Simulation summary

Measurements on AuIn2 (Fm-3m) find a volume of 22.91 Å³/atom (diffraction). According to PBEsol, fluorite-type AuIn2 has a volume of 23.4 Å³/atom.

According to r2SCAN, osmium diselenide (space group Pa-3) (remark: doubtful) has a density of states within about 0.4 eV of the Fermi level of 0.056 states/eV per atom.